First-principles data

ordered Sc0.5Al0.5N in P3m1
functional: SevenNet-0 (machine-learned potential)
shear modulus (VRH average): 64.37 GPa
isotropic Young's modulus in the Voigt–Reuss–Hill (VRH) scheme: 170.7 GPa
C11: 249.4 GPa
C12: 112.1 GPa
C13: 118.1 GPa
C33: 276.5 GPa

CaIn2Si2 in P4mm, +0.5% uniaxial strain along [001]
functional: PBE+D3(BJ)
calculated band gap Eg: 0.00 eV

VMoO5 in P4/n, -1.2% biaxial strain in the (001) plane
functional: HSE06 hybrid DFT
net magnetization: 0.14 Bohr magnetons per atom

WAlN2 in P3m1
functional: DFT (PBE)
mean atomic volume: 11.3 A^3/atom

MoRhCo2 in P3m1
functional: SevenNet-0 (machine-learned potential)
mean atomic volume: 13.1 A^3/atom

RuCoSi4 in R-3m, at 3 GPa
functional: DFT (PBEsol)
mean atomic volume: 13.4 A^3/atom

KNaFeF4 in Amm2, on the lattice of KNaMnF4
functional: HSE06 hybrid DFT
maximum local spin moment: 3.421 μ_B

Cr2As in P4/nmm, +1% biaxial strain in the (001) plane
functional: DFT (PBEsol)
remark: doubtful
net magnetization: 0.00 Bohr magnetons per atom

monoclinic Cu2GeS3 in Cc
functional: HSE06 hybrid DFT
calculated band gap Eg: 1.21 eV
expt.: band gap = 1.59 eV (exciton photoluminescence)

Ni7Ru in Im-3m
functional: DFT-LDA
density of states within about 0.2 eV of the Fermi energy: 1.784 states/eV per atom
maximum local spin moment: 0.000 μ_B

GaS, 2D sheet
functional: PBE0@PBE
ionization energy: 7.17 eV

PdTeSe in P21/c, +1.6% uniaxial strain along [001]
functional: DFT (PBE)
mean atomic volume: 23.1 A^3/atom

MgZn2-type ScFe2, -3% biaxial strain in the (10-10) plane, other dimensions held
functional: DFT-LDA
net magnetization: 0.77 Bohr magnetons per atom
expt.: unstrained ScFe2 (P63/mmc): net moment = 0.967 μB/atom (at 4.2 K, by magnetometry)

TaNb2C3 in Cmmm
functional: DFT (PBE)
density of states within about 0.4 eV of the Fermi energy: 0.334 states/eV per atom

CuAl in Pm-3m
functional: DFT (PBE)
remark: doubtful: it includes the strain energy of another functional's geometry
formation enthalpy: -0.13 eV per atom
expt.: CuAl (η2, C2/m): formation enthalpy = -39.9 kJ/mol

CoNi7Al8 in Pmmm, -1% biaxial strain in the (001) plane
functional: EAM (force field)
mean atomic volume: 11.4 A^3/atom